DFT results

[HSE06@PBE] SnGeSb₄Te₈ (space group Cm, no. 8), 2D form, 1 layer: theoretical band gap = 0.53 eV
[DFT-r2SCAN] W₂Ta (space group Fmmm, no. 69), (001) surface, 6.8 Å film: theoretical band gap = 0.00 eV
[HSE06@PBE] In₆TeSe₂S₃ (space group Cm, no. 8): theoretical band gap = 0.99 eV
[PBE0@PBE] MoWSe₄ (space group Pmmn, no. 59), 2D form, 3 layers: theoretical band gap = 2.14 eV; vs lab value: Mo0.5W0.5Se2 (monolayer, P63/mmc): optical gap = 1.57 eV (monolayer, 300 K, photoluminescence)